First-principles data

Compound, Symmetry, System, Method, Average volume per atom [Å^3/atom], lab value
Hf₂Ti₃N₅, #71, +1.6% (001) biaxial strain, CHGNet 0.3.0 (machine-learned potential), 11, -
Ti₄AlN₃ MAX phase, -, -, PET-MAD-S 1.6+D3(BJ) (machine-learned potential), 11, volume = 11.33 Å³/atom (diffraction)
CoPtGeSi, #6, -0.75% (001) biaxial strain, PET-OMat-S (machine-learned potential), 14, -
InGa₃N₄, #156, -, PBE+D4, 12, -
SnC, P3m1, -, PET-OMat-S (machine-learned potential), 17, -
MnCoPtNi, Pmmm, -, SevenNet-l3i5 (machine-learned potential), 13, -
NiCu, Pm-3m, -, SevenNet-l3i5 (machine-learned potential), 11, -
HfSiO₄, #65, -2.4% (100) biaxial strain, DFT (PBE), 10, unstrained HfSiO4 (I41/amd): volume = 10.73 Å³/atom (diffraction)
Mg2Zn2TeSe3, Fmm2, +1.5% biaxial strain in the (001) plane, SevenNet-0 (machine-learned potential), 27, -
InGaP₂, #156, uniaxial strain ε = +2% along [0001], CHGNet 0.3.0 (machine-learned potential), 23, -
CuScNF, #156, -, DFT (PBEsol), 14, -
wurtzite CuCl, #186, -, DFT (PBE), 20, volume = 21.25 Å³/atom (diffraction)